First-principles data

Compound & Space group & Case & Method & Volume [Å3/atom] & experiment \\
\hline
ZrCuGa & F-43m & - & r²SCAN & 17.6 & - \\
ordered CaCd$_{0.5}$Zn$_{0.5}$Se$_2$ & #38 & - & GGA-PBEsol & 29.5 & - \\
Pb$_5$Sn$_3$Rh$_4$ & #215 & +1.2% uniaxial strain along [110] & r²SCAN & 23.2 & - \\
Bi3SbTe4S2 & Pm & - & MACE-MPA-0+D3(BJ) (machine-learned potential) & 30.6 & - \\
AlRu$_2$Sc$_2$ & #71 & - & GGA-PBEsol & 17.2 & - \\
In$_2$PdAgAu$_2$ & #5 & - & HSE & 18.3 & - \\
InGaAl2Sb4 & I-4 & - & HSE & 30.6 & - \\
La2AgAuIn2Ga4 & C2 & -0.8% biaxial strain in the (001) plane & r²SCAN & 22.0 & - \\
B2NP & P-4m2 & +3% biaxial strain in the (110) plane & PET-OMat-S (machine-learned potential) & 9.0 & - \\
Sn$_2$AuIn$_2$ & #156 & - & SOGGA & 25.1 & - \\
AgLaZnCa & #99 & - & PET-OMat-S (machine-learned potential) & 26.6 & - \\
NiIr$_2$ & #71 & - & r²SCAN & 13.0 & - \\
4H-ZnS & - & - & r²SCAN & 19.6 & volume 19.81 Å³/atom (4-layer polytype, diffraction) \\
GaBN$_2$ & #115 & - & PBEsol+D4 & 8.3 & - \\
CoHfSrAs$_2$ & #119 & - & r²SCAN+rVV10 & 21.3 & - \\
ordered Ta$_{0.5}$Nb$_{1.5}$CP & #156 & - & PET-MAD-S 1.6 (machine-learned potential) & 13.7 & - \\